Ni₁₅Al₄Sn (space group P4/mmm) by DFT (PBE) -> largest spin moment on one atom 0.290 μB
LiCoPO4 (space group I-4) by LDA+U -> largest spin moment on one atom 2.473 μB [observed: LiCoPO4 (olivine, Pnma): ordered moment 3.35 μB (for Co)]
CaFeSi2O6 (space group C2/c), spins alternating (001) planes by DFT (r2SCAN) -> largest spin moment on one atom 3.647 μB
MnSbO₂F₂ (space group C2/c) by DFT (r2SCAN) -> largest spin moment on one atom 3.790 μB
BiMn2ScO6 (space group R3), -2.4% biaxial strain in the (0001) plane, other dimensions held by LDA+U -> largest spin moment on one atom 4.288 μB, energy relative to the unstrained cell 19.83 meV/atom, mean in-plane stress, positive in tension -11.97 GPa
HfVS₄ (space group C2/m), AFM stacking of FM (110) layers by PBE+D3(BJ) -> largest spin moment on one atom 0.630 μB, energy relative to the ferromagnetic start 47.69 meV per V atom
CdMnSeTe (space group R3m) by revTPSS (remark: not the ground state) -> largest spin moment on one atom 4.315 μB
FeCo5O8 (space group R-3m) by PBE+U -> largest spin moment on one atom 4.260 μB
Ru3HgC (space group Pm-3m) by rev-vdW-DF2 (remark: doubtful) -> largest spin moment on one atom 0.000 μB
LiCr₃Mn₂O₈ (space group R3̄m) by PBE+U -> largest spin moment on one atom 4.380 μB
lead iron tantalate (space group Fm3̄m), spin-polarized, FM by DFT (r2SCAN) -> largest spin moment on one atom 3.964 μB [observed: Pb2FeTaO6 (alloy, R3m): ordered moment 3.08 μB (for Fe, 10 K, neutron powder diffraction)]
Sr₂MnPtO₆ (space group P4/mmm) by HSEsol (remark: doubtful) -> largest spin moment on one atom 3.253 μB
NbTiO4 (space group Pc) by DFT (r2SCAN) -> largest spin moment on one atom 0.383 μB
SrCa3V2O9 (space group P-3m1) by PBE+U -> largest spin moment on one atom 0.000 μB
FeNiCl₄ (space group C2/m), -0.8% [010] uniaxial strain by rev-vdW-DF2 -> largest spin moment on one atom 3.540 μB, energy relative to the unstrained cell 0.388 meV/atom, uniaxial stress, positive in tension -0.576 GPa
Ca2Cr2O5 (space group Pbam) by hybrid DFT (HSE06) (remark: not the ground state) -> largest spin moment on one atom 2.832 μB
MgNi₃B₂ (space group P6₄22) by DFT (PBE) -> largest spin moment on one atom 0.000 μB
Ba₂LaMn₃O₇ (space group Pmmm) by DFT (r2SCAN) -> largest spin moment on one atom 4.200 μB
Co6OF11 (space group Amm2) by PBE+U -> largest spin moment on one atom 3.050 μB
HgNi₂As₂O₈ (space group Fddd) by DFT (r2SCAN) -> largest spin moment on one atom 1.690 μB
RbK₃V₂F₁₂ (space group P4̄m2) by PBE+U -> largest spin moment on one atom 0.980 μB
CsVBr₃ (space group P6₃/mmc), +1.5% isotropic strain within the (101̄0) plane by HSE06+D3(BJ) (remark: not the ground state) -> largest spin moment on one atom 2.558 μB [observed: unstrained CsVBr3 (CsNiCl3 type, P63/mmc): ordered moment 1.8 μB (for V, extrapolated to 0 K, neutron diffraction)]
Na2WMn3O8 (space group C2/c) by DFT (r2SCAN) -> largest spin moment on one atom 4.480 μB
Cd2TiMnO6 (space group P4/mmm) by DFT (PBE) -> largest spin moment on one atom 2.629 μB
cubic lanthanum ferrite, 2.5 GPa by PBEsol+U (remark: doubtful) -> largest spin moment on one atom 4.356 μB [observed: LaFeO3 (Pnma) at ambient pressure: ordered moment 4.6 μB (for Fe)]
MgFeCr₄O₈ (space group Imm2) by DFT (PBE) -> largest spin moment on one atom 3.428 μB
HfTi₂TaO₈ (space group Pmmm) by DFT (PBE) -> largest spin moment on one atom 0.258 μB
CaCoO₂ (space group P4/mmm) by hybrid DFT (HSE06) -> largest spin moment on one atom 2.422 μB
FeCo₃S₈ (space group R3̄), (0001)-plane biaxial strain: +2%, cell clamped out of plane by HSEsol -> largest spin moment on one atom 1.071 μB
Ge₂MoCrTe₆, two-dimensional crystal by rSCAN -> largest spin moment on one atom 3.072 μB
NaV₂O₅ (space group Cmcm) by DFT (PBE) -> largest spin moment on one atom 0.622 μB
MnCr2O4 (space group I41md), +3% biaxial strain in the (100) plane, other dimensions held by DFT (PBEsol) -> largest spin moment on one atom 4.275 μB, mean in-plane stress, positive in tension 10.89 GPa